Computed values

## AgTaO₃ in Cmcm
DFT-PBEsol results
computed band gap: 1.51 eV

## ZrSiO₄ in Cmmm
revPBE results
computed band gap: 1.52 eV
experiment: ZrSiO4 (body-centred tetragonal, I41/amd): band gap = 6.5 eV (approximate experimental value)

## TaNbV₂O₁₀ in Pm
PW91 results
computed band gap: 1.47 eV

## InAlN2 in Pna21, +2% uniaxial strain along [010], other dimensions held
DFT (r2SCAN) results
computed band gap: 1.94 eV
experiment: Al0.5In0.5N (alloy, wurtzite, P63mc): optical gap = 2.56 eV (film, sputtered on sapphire, degenerate n-type 10^20-10^21 cm-3, Burstein-Moss shifted)

## fluorite-type PtIn₂, using the PtSn₂ cell parameters
DFT (r2SCAN) results
computed band gap: 0.00 eV

## Mn₂ZrTiO₆ in R3, uniaxially strained by +1% along [11̄00]
DFT-PBEsol results
computed band gap: 1.34 eV

## LuBiAl₂O₆ in P4/mmm
HSE06@PBE results
computed band gap: 4.27 eV

## CsCl-type CsBr in Pm3̄m
DFT (r2SCAN) results
computed band gap: 5.17 eV
experiment: band gap = 7.3 eV

## WSeTe in Amm2
DFT-PBE results
computed band gap: 0.65 eV

## Rb₂NiF₆ in Fm3̄m
DFT-PBEsol results
computed band gap: 1.72 eV

## La2BiInO6 in P-6m2
HSE06@PBE results
computed band gap: 2.10 eV

## Li₂HfWO₆ in R3
GW (G₀W₀@PBEsol) results
computed band gap: 4.74 eV

## AlBN₂ in Cm, pressure: 12 GPa
HSE06@PBE results
computed band gap: 3.57 eV

## CaMnSe₃ in I4/m, (110) biaxial strain, ε = -0.75%
DFT-PBE results
remark: not the ground state
computed band gap: 0.00 eV

## Cd3InGaO6 in R3m, on the lattice of Cd3InAlO6
DFT-PBEsol results
computed band gap: 0.00 eV

## Mo₃ReS₆Se₂ in P3m1, (0001) biaxial strain, ε_∥ = +4.5%, ε_⊥ = 0
PBE+D3(BJ) results
computed band gap: 0.00 eV

## Li₂PdO₂ in Immm, (100) biaxial strain, ε = +1%
B3LYP+D3(BJ) results
computed band gap: 3.39 eV

## beta-GeTe
GW (G₀W₀@LDA) results
computed band gap: 0.31 eV
experiment: GeTe (R3m): optical gap = 0.8 eV (crystalline, approximate absorption edge, probably Burstein-shifted above the true gap)

## 6H-SiC in P6₃mc, (0001) biaxial strain, ε = +3%
GFN1-xTB (tight binding) results
computed band gap: 2.20 eV
experiment: unstrained SiC (6H, P63mc): band gap = 3.05 eV (298 K)

## Ge3Si in P3m1
hybrid DFT (HSE06) results
computed band gap: 0.60 eV

## InB₃N₄ in P4̄3m
hybrid DFT (HSE06) results
computed band gap: 4.66 eV

## Pt₃SSe₃Te₂ in P3m1, (0001) biaxial strain, ε = +0.5%
PBE+D3(BJ) results
computed band gap: 0.00 eV

## Pb₂ZrTiO₆ in P4mm
mBJ+SOC results
computed band gap: 3.12 eV

## HgBe₂STe₂ in P3m1
DFT-PBEsol results
computed band gap: 0.00 eV